DFT results

bct C (No. 139), (101) surface plane, hydrogen-terminated film, 6.5 Å thick
functional: SCC-DFTB+LJ (tight binding)
calculated energy gap: 7.4 eV
observed: bulk C (diamond II, Fd-3m): band gap 5.47 eV

wurtzite ZnSe
functional: DFT-PBE
calculated energy gap: 1.4 eV
observed: band gap 2.8 eV (wurtzite)

zinc-blende SiGe (F-43m), (110) surface, 9.8 Å film, hydrogen-capped
functional: r2SCAN+rVV10
calculated energy gap: 1.3 eV
observed: Si0.5Ge0.5 (alloy, amorphous): optical gap 1.43 eV (film, hydrogenated a-Si,Ge:H, about 50 at.% Ge, magnetron sputtered, Tauc plot)

Sr2N (R-3m), (11-20) surface, 5.7 Å film
functional: r2SCAN+D3(BJ)
calculated energy gap: 0.0 eV

Y₂Ni₂BiSb (No. 160)
functional: DFT-PBE
calculated energy gap: 0.2 eV

Pd (No. 225), (111) surface plane, 9.1 Å thick
functional: revPBE
calculated energy gap: 0.0 eV
observed: bulk Pd (Fm-3m): band gap 0 eV (a metal, no gap)

Co2HfSi2 (I4/mmm), (100) surface, 5.6 Å film
functional: WC
calculated energy gap: 0.0 eV

TiWC₂ (No. 166), (112̄0) surface plane, 9.1 Å thick
functional: DFT-PBE
calculated energy gap: 0.0 eV

ZrTiN (No. 31)
functional: DFT-PBE
calculated energy gap: 0.0 eV

ordered GeS₀.₅Se₀.₅ (No. 11), freestanding sheet, 4 ML
functional: HSE06@PBE
calculated energy gap: 1.6 eV
observed: bulk GeS0.5Se0.5 (alloy, Pnma): band gap 1.28 eV (optical absorption)

TeO3 (R-3c)
functional: PBE+D4
calculated energy gap: 1.0 eV
observed: band gap 3.25 eV (VF3-type rhombohedral (phase I, beta-TeO3), powder)

WSSe (No. 8), freestanding sheet, 1-layer-thick film
functional: HSE06@PBE
calculated energy gap: 2.3 eV
observed: WSSe (P3m1): optical gap 1.89 eV (film, 1 layer, 4 K, reflectance contrast and photoluminescence)